compound, symmetry, measured, functional, remark, magnetic moment per atom [Bohr magnetons per atom]
beta-SrGeP2O8, -, -, DFT (r2SCAN), -, 0.00
cubic strontium cobaltate, -, saturation moment per atom = 0.5 μB (cubic perovskite), DFT (r2SCAN), -, 0.60
CuSrF4, No. 140, -, r2SCAN+U, -, 0.00
NiGd2As2, No. 194, -, DFT-PBEsol, the magnetic order is undecided, 2.82
Nb6GaSn, Pm-3, -, r2SCAN+rVV10, the magnetic order is undecided, 0.21
Ba2SnTe3, C2/c, -, r2SCAN+rVV10, -, 0.00
TiGeO3, No. 148, -, DFT (r2SCAN), -, 0.00
Nb5B6, Cmmm, -, DFT (r2SCAN), -, 0.00
Pd3Ge4, No. 166, -, DFT-PBEsol, -, 0.00
SnPd2BaAs, No. 139, -, DFT (r2SCAN), -, 0.00
CaAg4Ga2, P42/mnm, -, DFT (r2SCAN), -, 0.00
rutile (titanium(IV) oxide), -, -, r2SCAN+rVV10, -, 0.00